Al5CuTaW [P4/mmm] by r2SCAN → density of states N(E) averaged over approximately E_F ± 0.2 eV 0.356 states/eV per atom, isotropic shear modulus μ (Hill approximation) 100.4 GPa, modulus of elasticity (Hill average) 248.0 GPa, C11 242.1 GPa, C12 155.1 GPa, C13 75.10 GPa
cubic zirconium mononitride, at 4 GPa by LDA → density of states N(E) averaged over approximately E_F ± 0.2 eV 0.321 states/eV per atom, ⟨v_F⟩ 10.50 10⁵ m/s, Drude plasma energy ħω_p averaged over directions 9.011 eV, ⟨ρλ⟩ (orientational average) 6.518 10⁻¹⁶ Ω m²; vs measured: ZrN (Fm-3m): plasma energy 8.08 eV (film, Drude-Lorentz fit to a published dielectric function)
CrB-type calcium monosilicide by PBE → density of states N(E) averaged over approximately E_F ± 0.2 eV 0.452 states/eV per atom, ⟨v_F⟩ 3.734 10⁵ m/s
cubic zirconium monocarbide by PBE → density of states N(E) averaged over approximately E_F ± 0.2 eV 0.154 states/eV per atom, ⟨v_F⟩ 5.639 10⁵ m/s
BInNSb [R3m] by PBEsol → density of states N(E) averaged over approximately E_F ± 0.2 eV 0.129 states/eV per atom, isotropic shear modulus μ (Hill approximation) 46.77 GPa, modulus of elasticity (Hill average) 120.7 GPa, C11 176.1 GPa, C12 66.58 GPa, C13 41.61 GPa
hcp magnesium metal by PBEsol → density of states N(E) averaged over approximately E_F ± 0.2 eV 0.375 states/eV per atom, ⟨v_F⟩ 10.37 10⁵ m/s, isotropic shear modulus μ (Hill approximation) 20.23 GPa, modulus of elasticity (Hill average) 51.56 GPa, C11 67.15 GPa, C12 27.98 GPa; vs measured: shear modulus 16.5 GPa (298 K), Young's modulus 44 GPa (hcp, 293 K), C11 58.6 GPa (single crystal), C12 24.9 GPa (single crystal)
ThCr2Si2-type As2BaPd2 by r2SCAN → density of states N(E) averaged over approximately E_F ± 0.2 eV 0.436 states/eV per atom
MAX-phase CGeTi2, at 9 GPa by r2SCAN (remark: doubtful) → density of states N(E) averaged over approximately E_F ± 0.2 eV 0.368 states/eV per atom
rock-salt titanium monocarbide [Fm-3m], (110)-plane biaxial strain: +0.8% by PBEsol → density of states N(E) averaged over approximately E_F ± 0.2 eV 0.151 states/eV per atom, ⟨v_F⟩ 5.545 10⁵ m/s, Drude plasma energy ħω_p averaged over directions 3.567 eV, ⟨ρλ⟩ (orientational average) 23.94 10⁻¹⁶ Ω m², strain energy E_s 2.194 meV/atom, mean biaxial stress (tension positive) 4.409 GPa
CaTl [Pm-3m], in the unit cell of CaHg by WC → density of states N(E) averaged over approximately E_F ± 0.2 eV 0.438 states/eV per atom
Mo2Nb [P-3m1] by r2SCAN → density of states N(E) averaged over approximately E_F ± 0.2 eV 0.508 states/eV per atom, ⟨v_F⟩ 7.650 10⁵ m/s, isotropic shear modulus μ (Hill approximation) 97.49 GPa, modulus of elasticity (Hill average) 257.5 GPa, C11 368.4 GPa, C12 166.4 GPa
cobalt aluminide [Pm-3m], in the unit cell of IrAl by PBEsol → density of states N(E) averaged over approximately E_F ± 0.2 eV 0.593 states/eV per atom, ⟨v_F⟩ 2.668 10⁵ m/s, maximum atom-resolved spin moment 0.000 Bohr magnetons, Drude plasma energy ħω_p averaged over directions 3.662 eV, ⟨ρλ⟩ (orientational average) 17.90 10⁻¹⁶ Ω m²
GaIrLi2 [F-43m] by PBEsol → density of states N(E) averaged over approximately E_F ± 0.2 eV 0.284 states/eV per atom, ⟨v_F⟩ 8.434 10⁵ m/s, isotropic shear modulus μ (Hill approximation) 43.91 GPa, modulus of elasticity (Hill average) 115.8 GPa, C11 132.5 GPa, C12 92.96 GPa
NbWC [Pmn21], on the lattice of VWC by r2SCAN → density of states N(E) averaged over approximately E_F ± 0.2 eV 0.359 states/eV per atom, Drude plasma energy ħω_p averaged over directions 5.819 eV, ⟨ρλ⟩ (orientational average) 9.984 10⁻¹⁶ Ω m²
Hf2Li [I4/mmm] by RPBE → density of states N(E) averaged over approximately E_F ± 0.2 eV 0.573 states/eV per atom, ⟨v_F⟩ 3.847 10⁵ m/s
AgMo3 [Pm-3m] by PBE+SOC → density of states N(E) averaged over approximately E_F ± 0.2 eV 0.642 states/eV per atom, ⟨v_F⟩ 6.045 10⁵ m/s
Ta [Im-3m], -1% biaxial strain in the (001) plane by PBE → density of states N(E) averaged over approximately E_F ± 0.2 eV 1.344 states/eV per atom, ⟨v_F⟩ 5.898 10⁵ m/s, Drude plasma energy ħω_p averaged over directions 8.784 eV, bare in-plane plasma frequency ω_p,ab 8.857 eV, c-axis Drude plasma frequency 8.636 eV, ⟨ρλ⟩ (orientational average) 4.261 10⁻¹⁶ Ω m²; vs measured: unstrained Ta (Im-3m): plasma energy 7.2 eV (295 K, Drude fit), plasma energy 6.2 eV
D022 niobium trialuminide by r2SCAN → density of states N(E) averaged over approximately E_F ± 0.2 eV 0.114 states/eV per atom
Hg2Pb [P6/mmm], in the unit cell of NaHg2 by LAK → density of states N(E) averaged over approximately E_F ± 0.2 eV 0.345 states/eV per atom, ⟨v_F⟩ 10.75 10⁵ m/s
AlRuTi2 [P3m1] by r2SCAN → density of states N(E) averaged over approximately E_F ± 0.2 eV 0.781 states/eV per atom, ⟨v_F⟩ 2.872 10⁵ m/s, Drude plasma energy ħω_p averaged over directions 3.743 eV, bare in-plane plasma frequency ω_p,ab 4.255 eV, c-axis Drude plasma frequency 2.410 eV, ⟨ρλ⟩ (orientational average) 11.80 10⁻¹⁶ Ω m²
AlB2-type yttrium diboride by PBE → density of states N(E) averaged over approximately E_F ± 0.2 eV 0.325 states/eV per atom, ⟨v_F⟩ 6.030 10⁵ m/s
CdZn [Fd-3m] by r²SCAN+rVV10 → density of states N(E) averaged over approximately E_F ± 0.2 eV 0.330 states/eV per atom, ⟨v_F⟩ 15.96 10⁵ m/s
dicalcium nitride [R-3m] by r2SCAN → density of states N(E) averaged over approximately E_F ± 0.2 eV 0.266 states/eV per atom, ⟨v_F⟩ 5.147 10⁵ m/s, Drude plasma energy ħω_p averaged over directions 2.831 eV, bare in-plane plasma frequency ω_p,ab 3.405 eV, c-axis Drude plasma frequency 0.927 eV, ⟨ρλ⟩ (orientational average) 31.70 10⁻¹⁶ Ω m²; vs measured: plasma energy 2.78 eV (Drude-Lorentz fit to reflectivity)
AlB2-type VB2 [P6/mmm], at 10 GPa by LDA → density of states N(E) averaged over approximately E_F ± 0.2 eV 0.368 states/eV per atom, ⟨v_F⟩ 5.260 10⁵ m/s, Drude plasma energy ħω_p averaged over directions 6.396 eV, bare in-plane plasma frequency ω_p,ab 6.107 eV, c-axis Drude plasma frequency 6.938 eV, ⟨ρλ⟩ (orientational average) 6.885 10⁻¹⁶ Ω m²